At the HSE level, InHfF7 (Amm2) shows a calculated least direct gap of 7.28 eV. At the r2SCAN+rVV10 level, α-SnTe shows a net magnetic moment of 0.00 μB/atom. According to r2SCAN+rVV10, NaF (P4$_2$/m, no. 84) has a net magnetic moment of 0.00 μB/atom. According to r²SCAN, NaMn$_2$As$_2$ (I4/mmm, no. 139) has a density of 4.72 g/cm³, an energy above competing phases of 44 meV/atom, a cohesive energy of 3.20 eV/atom and a states at Fermi level of 0.18 per eV per atom. According to HSE, Cu2Ga2Se3S (Pm) has a calculated band gap of 1.17 eV. Experiment gives CuGaS0.5Se1.5 (alloy, I-42d) a band gap of 1.87 eV (experimental value quoted from Samanta). According to r²SCAN, KScOF$_2$ (P4/mmm, no. 123) (remark: without LO-TO splitting) has a highest zone-center phonon frequency of 452 cm-1. At the r2SCAN+rVV10 level, 2H-TaTe$_2$ shows a density of 8.75 g/cm³, an energy above competing phases of 24 meV/atom and a states at Fermi level of 0.15 per eV per atom. Experimentally, TaTe2 (C2/m) has a density of 9.4 g/cm³. At the r²SCAN level, InTaS$_2$ (P-6m2, no. 187) shows a density of 7.30 g/cm³, an energy above competing phases of 41 meV/atom, a cohesive energy of 5.03 eV/atom and a states at Fermi level of 0.36 per eV per atom. According to r²SCAN, Li$_5$NiN$_2$ (Pmmm, no. 47) has a density of 2.40 g/cm³, a cohesive energy of 3.17 eV/atom and a states at Fermi level of 0.09 per eV per atom. According to a learned potential, harmonic, on a structure that the potential relaxed and DFT didn't, CuAuBe$_2$ (Fm-3m, no. 225) (element: Au) has a lowest optical phonon at Γ (negative if imaginary) by a learned potential of 144 cm⁻¹, a highest phonon at Γ without the LO shift by a learned potential of 379 cm⁻¹, a lowest phonon among the waves that double the cell (negative if imaginary) by a learned potential of 66 cm⁻¹, a most imaginary phonon (negative, or 0 if there is none) by a learned potential of 0 cm⁻¹, a top of the phonon spectrum by a learned potential of 416 cm⁻¹ and a mean phonon frequency by a learned potential of 247 cm⁻¹. According to r2SCAN+rVV10, RbCrSe (P4/nmm, no. 129) has a density of 4.60 g/cm³, an energy above competing phases of 190 meV/atom and a cohesive energy of 3.15 eV/atom. At the HSE level, Rb2AuICl6 (Cmmm) shows a calculated band gap of 1.28 eV.